Calculations on ordered Ge₀.₅Si₀.₅O₂ (Pmn2₁) with DFT (LDA) yield a theoretical Eg^dir of 2.855 eV. Calculations on Na2Au3 (Immm) with PET-MAD-S 1.6 (machine-learned potential) (remark: without LO-TO splitting) yield an ω_max(Γ) of 187 cm-1. With rev-vdW-DF2, we obtain for HfZrSe₂Te₂ (P2/m) a DOS near EF (about ±0.4 eV) of 0.222 states/eV per atom. With DFT-r2SCAN, we obtain for As replacing Se (AsSe) (site 2 of 2) in Cd₃SeTe₂ (P3m1) (1 in 6) a substitution energy of 2.03 eV. With DFT-PBEsol, we obtain for a neutral La antisite on the Nb site (LaNb) (site 2 of 2) in LaYNb₂O₈ (C2) (24-atom cell) a mean outward displacement of first-shell atoms from the defect site of 0.394 Å and a largest displacement of a host atom of 0.548 Å. With DFT-PBE, we obtain for the (100) surface of HfTiGeSi3 (C2) (4.3 Å film) a WF of 4.22 eV. With DFT-PBEsol, we obtain for the (112̄0) MnCo surface (P6̄m2) (4.9 Å film) (remark: doubtful) a WF of 4.55 eV. Calculations on a freestanding sheet of 2H-WSSe (3 layers) with PBE+D3(BJ) yield a theoretical band-gap energy of 0.36 eV. As measured, WSSe (P3m1) has an optical gap of 1.84 eV (film, 1 layer, photoluminescence band centre). Calculations on Sn₂Ge₂Hf₃SiO₁₆ (Pmm2) with DFT-PBEsol yield an average volume per atom of 11.1 Å3/atom. With DFT-PBEsol, we obtain for a (0001)-oriented film of Si₃N₄ (silicon nitride) (about 7 Å thick, with P for the outermost N) an E_vac − E_CBM of 4.37 eV. Calculations on Si2Ge5C (P3m1) with DFT-PBEsol yield a unit-cell parameter a of 3.782 Å and a c of 12.50 Å. Calculations on wurtzite Si₀.₅Ge₀.₅ (P6₃mc) with DFT-r2SCAN yield a heat of formation of 0.03 eV atom⁻¹.